First-principles data

Formula & Space group & System & expt. & Theory & Result \\
\hline
HfZr2NbS8 & Pmm2 & - & - & DFT (PBEsol) & density ρ 4.247 g/cm^3; mean nearest-neighbour distance 2.498 Å; cell parameter a 3.531 Å; b 6.306 Å; c lattice constant 12.47 Å; ⟨d⟩ from the Nb site to its 8 NNs 2.744 Å \\
monoclinic InGa₅N₆ & Cm & - & - & DFT (r2SCAN) & density ρ 6.272 g/cm^3; mean nearest-neighbour distance 1.961 Å; cell parameter a 11.98 Å; b 3.242 Å; c lattice constant 7.737 Å; interaxial angle β in the conventional cell 105.2 degrees \\
cubic PbSiO₃ & Pm3̄m & - & PbSiO3 (P2/c): density = 6.49 g/cm³ (crystalline) & DFT (PBEsol) & density ρ 9.238 g/cm^3; mean nearest-neighbour distance 2.007 Å; cell parameter a 3.707 Å; ⟨d⟩ from the Si site to its 6 NNs 1.853 Å \\
tetragonal ordered CdSe₀.₈Te₀.₂ & I4̄m2 & - & - & DFT (PBEsol) & density ρ 5.685 g/cm^3; mean nearest-neighbour distance 2.659 Å; cell parameter a 4.373 Å; c lattice constant 30.71 Å; ⟨d⟩ from the Cd site to its 4 NNs 2.673 Å \\
orthorhombic InSc₂N₃ & Immm & - & - & DFT (PBEsol) & density ρ 5.853 g/cm^3; mean nearest-neighbour distance 2.225 Å; cell parameter a 3.220 Å; b 4.540 Å; c lattice constant 9.579 Å; ⟨d⟩ from the In site to its 6 NNs 2.310 Å \\
orthorhombic NbSi & Cmmm & - & - & DFT (PBE) & density ρ 6.339 g/cm^3; mean nearest-neighbour distance 2.600 Å; cell parameter a 3.556 Å; b 4.700 Å; c lattice constant 3.793 Å; ⟨d⟩ from the Nb site to its 12 NNs 2.855 Å \\
orthorhombic Pb₃C₂Ge & Cmc2₁ & - & - & DFT (PBEsol) & density ρ 9.122 g/cm^3; mean nearest-neighbour distance 2.366 Å; cell parameter a 3.647 Å; b 23.99 Å; c lattice constant 5.978 Å; avg. 1NN shell distance (Pb site) 2.279 Å \\
cubic VNiSi & F4̄3m & - & - & DFT (PBE) & density ρ 5.554 g/cm^3; mean nearest-neighbour distance 2.374 Å; cell parameter a 5.481 Å; ⟨d⟩ from the V site to its 4 NNs 2.374 Å \\
monoclinic BeZn₃Te₄ & Pm & - & - & DFT (PBE) & density ρ 5.386 g/cm^3; mean nearest-neighbour distance 2.566 Å \\
rhombohedral AuAlAsI & R3m & - & - & DFT (PBE) & density ρ 6.177 g/cm^3; mean nearest-neighbour distance 2.514 Å; cell parameter a 4.184 Å; c lattice constant 22.65 Å; avg. 1NN shell distance (I site) 2.705 Å \\
TiO2 & P42/nmc & at 10 GPa & TiO2 (rutile, P42/mnm) at ambient pressure: density = 4.1 g/cm³ (powder) & DFT (PBE) & density ρ 4.642 g/cm^3; mean nearest-neighbour distance 1.892 Å; shortest distance between titanium and a neighbouring atom 1.892 Å \\
triclinic MnAs₄ & P1̄ & - & - & DFT (PBEsol) & density ρ 6.633 g/cm^3; mean nearest-neighbour distance 2.346 Å; cell parameter a 5.517 Å; b 6.206 Å; c lattice constant 6.238 Å; ⟨d⟩ from the As site to its 4 NNs 2.438 Å \\
cubic NbN & - & - & density = 8.47 g/cm³ (fcc), a = 4.388 Å (fcc) & DFT (PBEsol) & density ρ 8.501 g/cm^3; mean nearest-neighbour distance 2.186 Å; cell parameter a 4.371 Å; ⟨d⟩ from the Nb site to its 6 NNs 2.186 Å \\
AgGaSSe & P3m1 & - & - & PBE+D3(BJ) & density ρ 5.090 g/cm^3; mean nearest-neighbour distance 2.448 Å; cell parameter a 3.958 Å; c lattice constant 13.88 Å; ⟨d⟩ from the Ag site to its 4 NNs 2.439 Å \\
tetragonal AuGa₂ & P4/mmm & - & - & DFT (PBE) & density ρ 9.568 g/cm^3; mean nearest-neighbour distance 2.626 Å; cell parameter a 3.155 Å; c lattice constant 5.865 Å; ⟨d⟩ from the Au site to its 12 NNs 2.905 Å \\
cubic Al₄AsN₃ & P4̄3m & - & - & DFT (PBEsol) & density ρ 3.584 g/cm^3; mean nearest-neighbour distance 2.010 Å; cell parameter a 4.706 Å; ⟨d⟩ from the Al site to its 4 NNs 2.046 Å \\
InAl5Sb6 & Cm & - & - & DFT (PBE) & density ρ 4.351 g/cm^3; mean nearest-neighbour distance 2.706 Å; cell parameter a 23.06 Å; b 4.441 Å; c lattice constant 7.305 Å; interaxial angle β in the conventional cell 90.01 degrees \\
cubic perovskite BaRuO₃ & Pm3̄m & - & a = 4.006 Å (powder X-ray diffraction) & DFT (r2SCAN) & density ρ 7.293 g/cm^3; mean nearest-neighbour distance 2.179 Å; cell parameter a 4.025 Å; ⟨d⟩ from the Ba site to its 12 NNs 2.846 Å \\
orthorhombic IrCu₂Al₃ & Fmm2 & - & - & DFT (PBEsol) & density ρ 8.016 g/cm^3; mean nearest-neighbour distance 2.463 Å; cell parameter a 4.672 Å; b 9.304 Å; c lattice constant 7.630 Å; ⟨d⟩ from the Ir site to its 13 NNs 2.770 Å \\
cubic Fe₅NiO₈ & F4̄3m & - & - & DFT (PBE) & density ρ 5.277 g/cm^3; mean nearest-neighbour distance 1.934 Å; cell parameter a 8.370 Å; ⟨d⟩ from the Ni site to its 4 NNs 1.899 Å \\
monoclinic HfMo₂N₃ & C2/m & ordering with C2/m symmetry, 50% of pairs unlike & - & DFT (PBEsol) & density ρ 10.96 g/cm^3; mean nearest-neighbour distance 2.163 Å; cell parameter a 12.50 Å; b 2.932 Å; c lattice constant 7.558 Å; interaxial angle β in the conventional cell 115.5 degrees \\
wurtzite MgO & P63mc & - & MgO (periclase, cubic, Fm-3m): density = 3.6 g/cm³ & DFT (PBEsol) & density ρ 2.824 g/cm^3; mean nearest-neighbour distance 1.975 Å; cell parameter a 3.302 Å; c lattice constant 5.020 Å; ⟨d⟩ from the Mg site to its 4 NNs 1.980 Å \\
tetragonal NiRu & P4/mmm & - & - & DFT (PBE) & density ρ 10.71 g/cm^3; mean nearest-neighbour distance 2.596 Å; cell parameter a 2.596 Å; c lattice constant 3.676 Å; ⟨d⟩ from the Ru site to its 12 NNs 2.597 Å \\
delta-WN & P6̄m2 & - & density = 15940 kg/m³ (hexagonal), a = 2.893, c = 2.826 Å (delta, hexagonal) & DFT (PBE) & density ρ 15.83 g/cm^3; mean nearest-neighbour distance 2.205 Å; cell parameter a 2.871 Å; c lattice constant 2.907 Å; shortest distance between tungsten and a neighbouring atom 2.205 Å \\
tetragonal HfNb₂SnO₈ & P4̄m2 & - & - & DFT (PBE) & density ρ 7.227 g/cm^3; mean nearest-neighbour distance 2.073 Å; cell parameter a 3.545 Å; c lattice constant 11.18 Å; ⟨d⟩ from the Nb site to its 4 NNs 2.009 Å \\
orthorhombic CaGa₂Al₂ & Imm2 & - & - & DFT (PBEsol) & density ρ 3.817 g/cm^3; mean nearest-neighbour distance 2.690 Å; cell parameter a 4.210 Å; b 4.414 Å; c lattice constant 10.93 Å; ⟨d⟩ from the Ca site to its 16 NNs 3.388 Å \\
NbMoN & P3m1 & - & - & DFT (PBEsol) & density ρ 8.791 g/cm^3; mean nearest-neighbour distance 2.110 Å; cell parameter a 3.090 Å; c lattice constant 4.634 Å; ⟨d⟩ from the Nb site to its 3 NNs 2.138 Å \\
monoclinic PtTa₂P₃F₃ & Cm & - & - & PBE+D3(BJ) & density ρ 8.120 g/cm^3; mean nearest-neighbour distance 2.194 Å; cell parameter a 12.43 Å; b 2.744 Å; c lattice constant 9.358 Å; interaxial angle β in the conventional cell 115.0 degrees \\
orthorhombic NbVSe₅ & Pmn2₁ & - & - & DFT (PBE) & density ρ 4.333 g/cm^3; mean nearest-neighbour distance 2.416 Å; cell parameter a 4.146 Å; b 7.091 Å; c lattice constant 14.04 Å; avg. 1NN shell distance (Se site) 2.458 Å \\
orthorhombic InB₅P₆ & Amm2 & - & - & PBE+D3(BJ) & density ρ 2.924 g/cm^3; mean nearest-neighbour distance 1.895 Å; cell parameter a 6.832 Å; b 3.290 Å; c lattice constant 17.92 Å; ⟨d⟩ from the In site to its 3 NNs 2.282 Å \\
cubic ordered Mg₀.₅Zn₀.₅Al₂O₄ & F4̄3m & (001) in-plane biaxial strain of +3.6% & - & DFT (PBE) & density ρ 3.844 g/cm^3; mean nearest-neighbour distance 1.920 Å; d_min(O–first shell) 1.906 Å; maximum distance from O to its first-shell neighbors 2.001 Å; strain along the (001) plane normal -3.928 % \\
trigonal ZrS₂ & P3̄m1 & - & density = 3.87 g/cm³ (hexagonal), a = 3.662 Å (hexagonal) & PBE+D3(BJ) & density ρ 3.947 g/cm^3; mean nearest-neighbour distance 2.557 Å; cell parameter a 3.633 Å; c lattice constant 5.717 Å; ⟨d⟩ from the Zr site to its 6 NNs 2.557 Å \\